Calculated properties

formula	symmetry	system	measured	theory	remark	result
zinc blende gallium(III) nitride	F-43m	+1% biaxial strain in the (110) plane	-	r²SCAN	-	energy relative to the unstrained cell 2.879 meV/atom; mean in-plane stress, positive in tension 4.164 GPa
AlBN2	Pmc21	-3.6% biaxial strain in the (100) plane	-	optPBE-vdW	-	energy relative to the unstrained cell 44.64 meV/atom; mean in-plane stress, positive in tension -24.50 GPa
KSeO2F	P21/m	-0.8% uniaxial strain along [100]	-	GGA-PBEsol	without LO-TO splitting	top optical phonon 880 cm⁻¹
monoclinic AuO2Sr	C2/m	-	-	r²SCAN	-	mean distance from Au to its 2 nearest neighbours 2.025 Å
trigonal S2Se4Sn3	P3m1	-1% uniaxial strain along [0001]	-	rVV10	without LO-TO splitting	top optical phonon 288 cm⁻¹
SrHOI	P63mc	-3% biaxial strain in the (0001) plane	-	r2SCAN+D4	-	energy relative to the unstrained cell 11.05 meV/atom; mean in-plane stress, positive in tension -2.743 GPa
rhombohedral CGaTa2	R3m	-	-	RPA@r2SCAN	-	energy of formation -0.6 eV per atom
orthorhombic barium dioxide	Cmcm	-1.2% uniaxial strain along [010]	unstrained BaO2 (I4/mmm): volume = 16.33 Å³/atom (diffraction)	GAM	doubtful: it relaxed to a cell whose proportions differ from the given one's by over 8%	volume 22 Å³ per atom
orthorhombic strontium orthogermanate	Ama2	-	-	r²SCAN	-	energy of formation -2.7 eV per atom
Au2SnSTe2	P3m1	-	-	PET-MAD-S 1.6 (machine-learned potential)	-	lowest optical phonon at the zone centre (negative if imaginary) -101.3 cm⁻¹
bcc gold	-	-	Au (phase not stated): plasma energy = 9.03 eV (Drude parameter)	r²SCAN	-	density of states within about 0.4 eV of the Fermi level 0.268 states/eV per atom; Drude plasma energy (mean over directions) 9.370 eV; resistivity times mean free path, ρλ (mean over directions) 8.344 10⁻¹⁶ Ω m²
orthorhombic BiLiRb2	Cmcm	-	-	DD-PBE0	-	calculated band gap 1.0 eV
monoclinic Br2Se2Zr	C2/m	-	-	HSE06+D3	without LO-TO splitting	top optical phonon 334 cm⁻¹
orthorhombic GeNiZn	Imma	-	-	DFT-LDA	doubtful: it includes the strain energy of another functional's geometry	energy of formation -0.1 eV per atom
Na2TlPBr6	R-3	-	-	r²SCAN	without LO-TO splitting	top optical phonon 255 cm⁻¹
Na2In2SiGe3O12	P1	-	-	GGA-PBEsol	-	transverse speed of sound in a polycrystal 2.949 km/s; elastic Debye temperature 423.4 K